Calculated properties

With GGA-PBE, we obtain for Ti₈Si₅Ge₃ (space group Pm) (+2% uniaxial deformation along [010]) a D(E) averaged from about 0.4 eV below to about 0.4 eV above EF of 0.700 states/eV per atom, an E(ε) − E(0) of 2.055 meV atom⁻¹ and a uniaxial stress (tension positive) of 1.417 GPa.
Calculations on HgZnTe₂ (space group R3̄m) with vdW-DF-cx yield a formation enthalpy of -0.1 eV/atom.
With GGA-PBE, we obtain for TiSi₃C₃Sn (space group P3m1) a theoretical VBM–CBM gap of 0.0 eV.
With GGA-PBEsol, we obtain for TiNbCu₆ (space group Pmm2) a D(E) averaged from about 0.2 eV below to about 0.2 eV above EF of 0.509 states/eV per atom.
Calculations on a sheet of InS with r²SCAN yield a conduction band minimum below the vacuum level of 4.4 eV.
Calculations on ZrTaSi₄ (space group F222) (lattice fixed to that of TiTaSi₄) with GGA-PBE yield a D(E) averaged from about 0.2 eV below to about 0.2 eV above EF of 0.205 states/eV per atom.
In the lab, Si3N4 (Fd-3m) shows a band gap of 4.85 eV (powder, soft X-ray emission and absorption). Calculations on willemite-II Si₃N₄ with GGA-PBE yield a theoretical lowest direct band-gap energy E_dir of 4.213 eV.
With revPBE, we obtain for a sheet of Al2SeS an ionization potential (IP) of 5.7 eV.